Simulation summary

crystal & space group & system & method & result & experiment \\
\hline
cubic FeNi & Pm$\bar{3}$m & - & r²SCAN & maximum magnetic moment on an individual atom 3.11 μB; saturation magnetic polarisation J$_s$ 1.93 T; magnitude of the spin polarization at the Fermi level 78 %; magnetic energy difference ΔE = E$_{other}$ − E$_{FM}$ (lowest-energy other order) 43.7 meV per magnetic atom & FeNi (alloy, Fm-3m): ordered moment 2.6 μB (for Fe, neutron diffuse scattering); FeNi (fcc, Fm-3m): saturation magnetisation 1.6 T \\
monoclinic Co$_2$Ni$_3$Si$_3$V$_4$ & C2 & - & r²SCAN & magnetic moment 0.00 Bohr magnetons per atom & - \\
tetragonal BaCu$_2$Mg$_2$ & I4/mmm & - & GGA-PBE & magnetic moment 0.00 Bohr magnetons per atom & - \\
monoclinic I$_5$K$_2$Rb$_3$ & C2/m & - & r2SCAN+rVV10 & density 3.47 g/cc; energy relative to competing phases 2 meV per atom; cohesive energy per atom 2.86 eV/atom & - \\
Cs2Li2SnO4 & P-1 & - & G0W0@r2SCAN & computed E$_g$,dir − E$_g$ (G0W0, no excitonic effects) 0.02 eV & - \\
rhombohedral KLuTe$_2$ & R$\bar{3}$m & - & r2SCAN+rVV10 & magnetic moment 0.00 Bohr magnetons per atom & - \\
tetragonal Br$_4$CuGa & P$\bar{4}$2c & - & HSEsol & computed smallest valence-to-conduction band separation at the same k-point 3.38 eV; density 4.32 g/cc; energy relative to competing phases -42 meV per atom & - \\
rhombohedral Li$_4$O$_8$Pt$_3$ & R$\bar{3}$m & compare: mixture & LDA & LDA equilibrium volume 10.16 Å³/atom; E$_{form}$ calculated within the LDA -1.421 eV/atom & - \\
orthorhombic MgTe$_2$ & Pnnm & - & GGA-PBE & E$_{form}$ -0.54 eV/atom & - \\
YPtSn & P-62m & - & r²SCAN & E$_{form}$ -0.99 eV/atom & - \\
orthorhombic CrMoO$_4$ & Pnc2 & - & r²SCAN & magnetic moment 0.67 Bohr magnetons per atom & - \\
tetragonal Be$_6$CoNi & P4/mmm & - & r²SCAN & K$_0$ 154 GPa & - \\
trigonal Co$_2$Ge$_2$Si & P$\bar{3}$m1 & - & r²SCAN & density 7.53 g/cc; cohesive energy per atom 4.44 eV/atom; D(E$_F$) 0.438 per eV per atom & - \\
cubic Ag$_2$Cl$_6$Re & Fm$\bar{3}$m & - & r²SCAN & density 4.84 g/cc; energy relative to competing phases 166 meV per atom; cohesive energy per atom 2.96 eV/atom & - \\
monoclinic O$_3$Sc$_2$ & C2/c & - & GGA-PBE & magnetic moment 0.00 Bohr magnetons per atom & - \\
monoclinic F$_4$Na$_2$Ni & P2$_1$/c & - & r²SCAN & density 3.46 g/cc; energy relative to competing phases 19 meV per atom; cohesive energy per atom 4.14 eV/atom & - \\
monoclinic F$_3$Hg$_3$O$_2$Tl & C2 & - & HSE & computed smallest valence-to-conduction band separation at the same k-point 3.11 eV & - \\
orthorhombic AlB$_4$Y & Cmmm & compare: mixture & LDA & LDA equilibrium volume 9.77 Å³/atom; E$_{form}$ calculated within the LDA -0.545 eV/atom & - \\
LiFeAs & Pnma & - & GGA-PBE & magnetic moment 0.00 Bohr magnetons per atom & - \\
ZrO2 & P42/nmc & - & r²SCAN & density 6.04 g/cc; energy relative to competing phases 27 meV per atom; cohesive energy per atom 7.51 eV/atom & density 6.1 g/cm³ (tetragonal, theoretical density); ZrO2 (phase not stated): cohesive energy 7.573 eV per atom (heats of formation) \\
tetragonal S$_2$Sn & I$\bar{4}$2d & - & r²SCAN & cell volume per atom 28.9 Å³/atom & - \\
orthorhombic AsMnNY & Pmmn & - & LDA & E(lowest collinear) − E(noncollinear) 11.1 meV per magnetic atom; noncollinear stabilization energy with the crystal structure held fixed 12.4 meV per magnetic atom; E(lowest coplanar or collinear) − E(noncoplanar) 0.0 meV per magnetic atom; stabilization energy of the most stable spin configuration found, collinear or not, relative to the trial's own configuration 11.1 meV per magnetic atom; spin-spin angle θ$_{ij}$ of the nearest noncollinear pair 141 deg; net magnetic moment per magnetic atom with unconstrained spin directions 0.00 μB & - \\
tetragonal Ba$_2$CuHfO$_5$ & P4/mmm & - & the learned potential PET-MAD, at its own relaxed structure and not DFT's & MLIP-relaxed volume 15.00 Å³/atom; MLFF-predicted E$_{form}$ after MLFF relaxation -2.781 eV/atom; energy relative to competing phases from a machine-learning potential at its own optimized geometries 87 meV per atom & - \\
tetragonal CMgN$_2$ & I$\bar{4}$m2 & - & r2SCANh & E$_{form}$ -0.64 eV/atom & CMgN2 (R-3m): formation enthalpy -60.3 kcal/mol (298 K) \\